Simulation summary

Q: What does PBEsol give for a 2D sheet of TiSnSe4?
A: The unit cell dimension a is 3.587 Å, the b is 6.521 Å, the average nearest-neighbor distance ⟨dNN⟩ is 2.583 Å and the out-of-plane distance between the outermost atoms is 3.150 Å.

Q: What does PBEsol give for FePb2TaO6 [#225] ((111) biaxial strain, ε = -2%)?
A: The unit cell dimension a is 7.916 Å, the density ρ is 10.01 g/cm³, the average nearest-neighbor distance ⟨dNN⟩ is 2.133 Å, the distance from lead to the closest atom in its first coordination shell is 2.764 Å, the distance from Pb to its farthest first-shell neighbor is 2.845 Å and the perpendicular strain ε⊥ along the (111) normal is 1.643 %.

Task: estimate the PBE result for Zr2Fe2NiSi4 [#64].
Answer: unit cell dimension a 5.249 Å, b 13.88 Å and unit-cell parameter c 6.796 Å

Task: estimate the PBEsol result for K2Ag2SiGeO6 [C2].
Answer: unit cell dimension a 6.151 Å, b 11.13 Å, unit-cell parameter c 5.187 Å, density ρ 4.621 g/cm³, average nearest-neighbor distance ⟨dNN⟩ 1.932 Å and lattice angle β of the conventional cell 96.65 deg

Q: What does PBEsol give for HfTi3Si4 [Pmmm] (+1% biaxial strain in the (010) plane)?
A: The unit cell dimension a is 3.697 Å, the b is 4.207 Å, the unit-cell parameter c is 7.684 Å, the density ρ is 6.035 g/cm³, the average nearest-neighbor distance ⟨dNN⟩ is 2.647 Å and the distance from hafnium to the closest atom in its first coordination shell is 2.713 Å.

Task: estimate the PBEsol result for PbFe2SnO6 [P4/mmm] (at 1.5 GPa).
Answer: unit cell dimension a 3.789 Å, unit-cell parameter c 7.571 Å, density ρ 8.150 g/cm³ and average nearest-neighbor distance ⟨dNN⟩ 2.042 Å

Q: What does PBE give for ordered Sn0.125Ge0.75Si0.125 [#6]?
A: The unit cell dimension a is 7.156 Å, the b is 4.125 Å, the unit-cell parameter c is 7.163 Å, the density ρ is 4.856 g/cm³, the average nearest-neighbor distance ⟨dNN⟩ is 2.490 Å and the lattice angle β of the conventional cell is 109.6 deg.

Q: What does r2SCAN+D3(BJ) give for HfPtSe2Te2 [#10] (external pressure of 1 GPa)?
A: The unit cell dimension a is 6.373 Å, the b is 3.824 Å, the unit-cell parameter c is 6.720 Å, the density ρ is 8.438 g/cm³, the average nearest-neighbor distance ⟨dNN⟩ is 2.628 Å and the distance from selenium to the closest atom in its first coordination shell is 2.563 Å.

Measurements on NiGe (Pnma) find a = 5.4, b = 3.45, c = 5.85 Å (powder, X-ray diffraction, on the paper's own axes).
Q: What does PBE give for orthorhombic NiGe [Pnma] (at 9 GPa)?
A: The unit cell dimension a is 5.317 Å, the b is 3.419 Å, the unit-cell parameter c is 5.700 Å, the density ρ is 8.418 g/cm³, the average nearest-neighbor distance ⟨dNN⟩ is 2.323 Å and the distance from nickel to the closest atom in its first coordination shell is 2.323 Å.

Q: What does LDA give for BaSrTiSnO6 [Pmmm] (-1.2% biaxial strain in the (100) plane)?
A: The unit cell dimension a is 4.025 Å, the b is 5.553 Å, the unit-cell parameter c is 5.576 Å, the density ρ is 6.495 g/cm³, the average nearest-neighbor distance ⟨dNN⟩ is 2.117 Å and the distance from strontium to the closest atom in its first coordination shell is 2.776 Å.

Q: What does PBE give for a 2D sheet of VSn2S6?
A: The unit cell dimension a is 3.561 Å, the b is 18.98 Å, the average nearest-neighbor distance ⟨dNN⟩ is 2.477 Å and the out-of-plane distance between the outermost atoms is 3.027 Å.

Experimentally, unstrained Cr2GaC (MAX phase, P63/mmc) has a = 2.88, c = 12.61 Å. Experimentally, unstrained Cr2GaC (P63/mmc) has a density of 6.81 g/cm³ (theoretical density from lattice parameters).
Task: estimate the PBEsol result for Cr2GaC MAX phase (+3% [1-100] uniaxial strain).
Answer: unit cell dimension a 2.900 Å, unit-cell parameter c 12.26 Å, density ρ 7.026 g/cm³, average nearest-neighbor distance ⟨dNN⟩ 2.115 Å, distance from carbon to the closest atom in its first coordination shell 1.947 Å and distance from C to its farthest first-shell neighbor 1.974 Å

Task: estimate the rev-vdW-DF2 result for CuCrP2S6 [#5].
Answer: unit cell dimension a 5.867 Å, b 10.18 Å, unit-cell parameter c 6.599 Å, density ρ 3.261 g/cm³, average nearest-neighbor distance ⟨dNN⟩ 2.132 Å and lattice angle β of the conventional cell 107.0 deg

Q: What does PBEsol give for TaNb2CN2 [P3m1] (+1.5% biaxial strain in the (0001) plane)?
A: The unit cell dimension a is 3.007 Å, the unit-cell parameter c is 8.513 Å, the density ρ is 10.13 g/cm³, the average nearest-neighbor distance ⟨dNN⟩ is 2.228 Å, the distance from niobium to the closest atom in its first coordination shell is 2.219 Å and the distance from Nb to its farthest first-shell neighbor is 2.268 Å.

Task: estimate the r2SCAN+rVV10 result for Ge2Ga2Te5 [#164] ((0001) biaxial strain, ε = +2.4%).
Answer: unit cell dimension a 4.188 Å, unit-cell parameter c 16.31 Å, density ρ 6.185 g/cm³, average nearest-neighbor distance ⟨dNN⟩ 2.837 Å, distance from tellurium to the closest atom in its first coordination shell 2.744 Å and distance from Te to its farthest first-shell neighbor 3.097 Å

When RuGe (cubic, P213) at ambient pressure is measured, a = 4.85 Å.
Task: estimate the r2SCAN result for FeSi-type RuGe (external pressure of 3 GPa).
Answer: unit cell dimension a 4.832 Å, density ρ 10.23 g/cm³, average nearest-neighbor distance ⟨dNN⟩ 2.445 Å, distance from germanium to the closest atom in its first coordination shell 2.445 Å, distance from Ge to its farthest first-shell neighbor 2.470 Å and volumetric strain -1.526 %

Q: What does PBE+D3(BJ) give for ScSbSe2Te [#160]?
A: The unit cell dimension a is 3.978 Å, the unit-cell parameter c is 57.67 Å, the density ρ is 5.701 g/cm³, the average nearest-neighbor distance ⟨dNN⟩ is 2.817 Å, the distance from selenium to the closest atom in its first coordination shell is 2.641 Å and the distance from Se to its farthest first-shell neighbor is 2.972 Å.

When Co3S4 (Fd-3m) is measured, a = 9.416 Å (powder) and the density is 4.85 g/cm³ (linnaeite).
Task: estimate the PBEsol result for Co3S4 [Fd-3m].
Answer: unit cell dimension a 9.148 Å, density ρ 5.293 g/cm³, average nearest-neighbor distance ⟨dNN⟩ 2.129 Å, distance from cobalt to the closest atom in its first coordination shell 2.090 Å and distance from Co to its farthest first-shell neighbor 2.226 Å

Q: What does PBE give for Sc4InN5 [Immm] (+1.6% biaxial strain in the (010) plane)?
A: The unit cell dimension a is 3.274 Å, the b is 4.499 Å, the unit-cell parameter c is 16.30 Å, the density ρ is 5.045 g/cm³, the average nearest-neighbor distance ⟨dNN⟩ is 2.246 Å and the distance from scandium to the closest atom in its first coordination shell is 2.240 Å.

Q: What does PBEsol give for Li2Pt5Zn5 [Cmm2] (-1% biaxial strain in the (001) plane)?
A: The unit cell dimension a is 5.286 Å, the b is 8.413 Å, the unit-cell parameter c is 8.752 Å, the density ρ is 11.23 g/cm³, the average nearest-neighbor distance ⟨dNN⟩ is 2.540 Å and the distance from platinum to the closest atom in its first coordination shell is 2.489 Å.

Q: What does PBE give for CuAu-ordered GaSb0.5As0.5 [#115] (external pressure of 4 GPa)?
A: The unit cell dimension a is 4.144 Å, the unit-cell parameter c is 5.849 Å, the density ρ is 5.556 g/cm³, the average nearest-neighbor distance ⟨dNN⟩ is 2.507 Å and the avg. NN distance at the Ga site (4 neighbors) is 2.538 Å.

As measured, Rh2S3 (Pbcn) at ambient pressure has a density of 6.4 g/cm³ (298 K).
Task: estimate the PBE result for Rh2S3 [#167] (external pressure of 1.5 GPa).
Answer: unit cell dimension a 5.985 Å, unit-cell parameter c 15.79 Å, density ρ 6.140 g/cm³, average nearest-neighbor distance ⟨dNN⟩ 2.350 Å, distance from sulfur to the closest atom in its first coordination shell 2.350 Å and distance from S to its farthest first-shell neighbor 2.393 Å

Task: estimate the PBE result for PbZnS2 [#166] (external pressure of 6 GPa).
Answer: unit cell dimension a 3.786 Å, unit-cell parameter c 19.16 Å, density ρ 7.052 g/cm³, average nearest-neighbor distance ⟨dNN⟩ 2.631 Å, distance from zinc to the closest atom in its first coordination shell 2.546 Å and distance from Zn to its farthest first-shell neighbor 2.546 Å

Task: estimate the PBE result for BaLa3Sb3S [#187] (external pressure of 1.5 GPa).
Answer: unit cell dimension a 5.451 Å, unit-cell parameter c 12.03 Å, density ρ 5.105 g/cm³, average nearest-neighbor distance ⟨dNN⟩ 3.024 Å, distance from sulfur to the closest atom in its first coordination shell 2.816 Å and distance from S to its farthest first-shell neighbor 3.147 Å